Calculated properties

formula, space group, case, theory, remark, result, experiment
Sc2InGaO6, "R3, #146", (0001) in-plane biaxial strain of +1.5%, PBE, -, volume 12 Å³ per atom, -
RuNi3Ge2Si2, "Pm, #6", -, PBE, -, volume 13 Å³ per atom, -
BaCaTi2O6, "Fm-3m, #225", -, r2SCAN, -, calculated band gap 2.2 eV, -
KF, Fm-3m, +1.6% biaxial strain in the (001) plane, LDA, -, volume 18 Å³ per atom, unstrained KF (Fm-3m): volume = 19.11 Å³/atom (diffraction)
W2GeSi3, "Cm, #8", (001) in-plane biaxial strain of -2.4%, PBE, -, lattice constant a 8.406 Å; lattice constant b 3.181 Å; lattice constant c 6.578 Å; density 10.65 g/cm³; mean distance to the nearest neighbour 2.589 Å; shortest distance from Ge to its first shell of neighbours 2.598 Å, -
PbSb2O6, "R-3m, #166", -, MS2, doubtful: it includes the strain energy of another functional's geometry, formation energy -1.4 eV per atom, -
wurtzite BP, -, -, HSE03, -, calculated smallest direct gap 3.431 eV, "BP (F-43m): smallest direct gap = 4.25 eV (film, photo- and electroreflectance)"
GeSi3O8, "C2/m, #12", (100) in-plane biaxial strain of +0.75%, rigid-ion Morse (force field), -, "energy relative to the unstrained cell 1.779 meV/atom; mean in-plane stress, positive in tension 4.384 GPa", -